Calculated properties

InCu$_2$Sb (space group P-6m2, hexagonal), (11-20) slab, 8.4 Å film / PBE / density of states within about 0.2 eV of the Fermi level 0.531 states/eV per atom
VPtNi (space group Imm2, orthorhombic), (0 1 0) slab, 5.5 Å film / PBE / density of states within about 0.2 eV of the Fermi level 1.714 states/eV per atom
Zr2SiGe (space group P21/m), Nb substituting for Zr (next to 3 Ge and 4 Si), 6.25% Nb / PBE / lattice constant a 5.352 Å / lattice constant b 3.844 Å / lattice constant c 7.062 Å / mean distance from the doped site to its 7 nearest neighbours 2.797 Å / change in volume per atom -0.823 %
Rh (space group Fm-3m), Fe substituting for Rh, 3.7% Fe / r2SCAN / lattice constant a 3.801 Å / mean distance from the doped site to its 12 nearest neighbours 2.668 Å / change in volume per atom -0.277 %
PdAg$_2$, (001) thin film, about 9 Å thick ({110} on the underlying cubic axes), with Cu for the outermost Ag / LDA / work function 5.1 eV
scheelite-type calcium tungstate / LDA / elastic constant C11 163.7 GPa / elastic constant C12 86.94 GPa / elastic constant C13 52.56 GPa / elastic constant C33 148.4 GPa / elastic constant C44 31.12 GPa; vs observed: C11 = 143 GPa (single crystal, 293 K), C12 = 55.4 GPa (single crystal, 293 K), C13 = 58.9 GPa (4.2 K, ultrasound velocities), C33 = 130.18 GPa (single crystal), C44 = 34 GPa (single crystal, 293 K)
beta-Si3N4 (space group P63/m), (0001) surface, 7.3 Å film / r2SCAN+D4 / electron affinity 3.6 eV; vs observed: Si3N4 (amorphous): electron affinity = 2.1 eV
titanium dioxide-II (space group Pbcn, orthorhombic), (0 0 1) slab, 4.9 Å film / PBEsol / electron affinity 4.5 eV; vs observed: TiO2 (phase not stated): electron affinity = 3.9 eV